Calculated properties

At the HSE06 level, In2GeSe in I-42d, No. 122 shows a theoretical Eg of 0.49 eV.
According to HSE06, α-BaZn2As2 in Pnma has a theoretical minimum direct band gap of 0.72 eV and a theoretical electronic band gap Eg with SOC included of 0.65 eV. Measurements on BaZn2As2 (tetragonal ThCr2Si2-type (beta), I4/mmm) find a band gap of 0.23 eV (ceramic, four-probe dc conductivity).
At the RPBE against the same mixture relaxed again level, Ni3In2Se2 in R-3m (compare: mixture) shows an energy above the competing-phase mixture (RPBE) of 35 meV/atom.
At the HSE06 level, MgBe2Te3 in Cc shows a theoretical Eg of 2.76 eV.
According to r2SCAN, Nb5Cu4Si4 in I4/m, No. 87 has a bulk elastic modulus of 194 GPa.
According to r2SCAN, Fe4CoGa in P3m1, No. 156 has a largest atomic magnetic moment of 2.92 Bohr magnetons, a spontaneous magnetization of 2.06 T, an absolute spin polarisation at the Fermi level of 49 % and a magnetic energy difference ΔE = E_other − EFM (lowest-energy other order) of 88 meV per magnetic atom.
At the PBEsol level, SrLaAu3 in Cmcm, No. 63 shows a net magnetization of 0.00 Bohr magnetons per atom.
According to r2SCAN, cobalt antimony sulfide in Pbca, No. 61 has a net magnetization of 0.00 Bohr magnetons per atom.
According to r2SCAN, a (010)-oriented Mn2CoSn surface in Imm2, No. 44 has a γ_surf of 1.29 J/m2.
According to HSE06, YIn3N4 in Cm, No. 8 has a theoretical minimum direct band gap of 1.38 eV.
At the r2SCAN level, EuPtGa in Pnma, No. 62 shows a shear elastic modulus of 21.7 GPa and an E of 60 GPa.
According to r2SCAN, a (001)-oriented Hf3CuSi3 surface in C2/m, No. 12 has a γ_surf of 1.95 J/m2.
At the HSE06 level, CuAuAl2S4 in I-42m, No. 121 shows a net magnetization of 0.00 Bohr magnetons per atom.
According to r2SCAN, Ga4GeO7 in Pmn2_1, No. 31 has a bulk elastic modulus of 48 GPa.
At the HSE06 level, CaSeO4 in I41/a shows a theoretical minimum direct band gap of 5.86 eV.
According to r2SCAN, a (010)-oriented BaNiH4 surface in Cmcm, No. 63 (NSP calculation) has an E_vac − EF of 2.76 eV.
According to r2SCAN, the (100) surface of LaMn2GeN in Cmcm has a γ_surf of 1.39 J/m2.
According to AFQMC on cohesion (with the RPA's size correction), Bi2O3 in P-3m1 has an atomisation energy per atom calculated with AFQMC of 3.88 eV/atom and a correlation share of E_coh of 75 %. Experimentally, Bi2O3 (P21/c) has a cohesive energy of 1735.6 kJ/mol (298 K, enthalpy of atomisation at 298.15 K).
At the r2SCAN+rVV10 level, K2PdAs2 in Cmcm shows a net magnetization of 0.00 Bohr magnetons per atom.
According to r2SCAN, LiAg4F7 in P1, No. 1 has a largest atomic magnetic moment of 0.47 Bohr magnetons and a spontaneous magnetization of 0.00 T.
According to r2SCAN, Fe3Ni13 in P-6m2 has a shear elastic modulus of 102 GPa and an E of 263 GPa.
At the HSE06 level, Cu2WO5 in C2/m, No. 12 shows a net magnetization of 0.00 Bohr magnetons per atom.
At the r2SCAN+U level, Li2Ni3F8 in C2/m, No. 12 (remark: the magnetic order is undecided) shows a largest atomic magnetic moment of 1.75 Bohr magnetons, a spontaneous magnetization of 0.48 T and a magnetic energy difference ΔE = E_other − EFM (lowest-energy other order) of 0.0 meV per magnetic atom.
At the r2SCAN level, ScMgMo in P4/nmm shows a volumetric mass density of 4.50 g/cc, an energy above the convex hull of competing phases of -3 meV/atom, a cohesive energy per atom of 3.82 eV/atom and a density of states at the Fermi level of 0.65 per eV per atom.
At the PBEsol level, a (211)-oriented Y12Ni6Pb surface in Im-3, No. 204 (NSP calculation) shows a γ_surf of 1.23 J/m2.
According to r2SCAN+U, TbCu(SO4)(OH)3 in Pnma, No. 62 (remark: 4f moments left out; the magnetic order is undecided) has a largest atomic magnetic moment of 0.73 Bohr magnetons, a spontaneous magnetization of 0.08 T and a magnetic energy difference ΔE = E_other − EFM (lowest-energy other order) of 0.0 meV per magnetic atom.
At the r2SCAN+rVV10 level, AlAsO4 in I-4 shows a shear elastic modulus of 18 GPa and an E of 44 GPa.
At the r2SCAN+DMFT at 600 K with a fixed double counting, paramagnetic level, Lu2Ru in I4/mcm, No. 140 shows a DMFT spectral gap in the paramagnetic state of 0.0 eV, a m*/m_DFT from DMFT of 1.00, an electronic specific heat coefficient γ per formula unit from dynamical mean-field theory of 3.6 mJ/(mol K²), a largest equal-time local moment ⟨m_z²⟩^(1/2) from dynamical mean-field theory (DMFT) of 1.41 Bohr magnetons and a largest long-lived local moment along one axis in paramagnetic DMFT of 0.10 Bohr magnetons.
At the r2SCAN level, the (120) surface of Cd5TeSe4 in I-4 shows a γ_surf of 0.34 J/m2.
According to diffusion Monte Carlo on cohesion (with LDA's fixed nodes), magnesium scandium sulfide thiospinel has a DMC atomization energy per atom of 5.06 eV/atom.
According to r2SCAN, the (112) surface of Pr4FeSn8 in Pmm2 has a γ_surf of 0.88 J/m2.
At the r2SCAN level, the (133) surface of La2Ni4Zn5 in Fmmm (no spin) shows an E_vac − EF of 3.37 eV.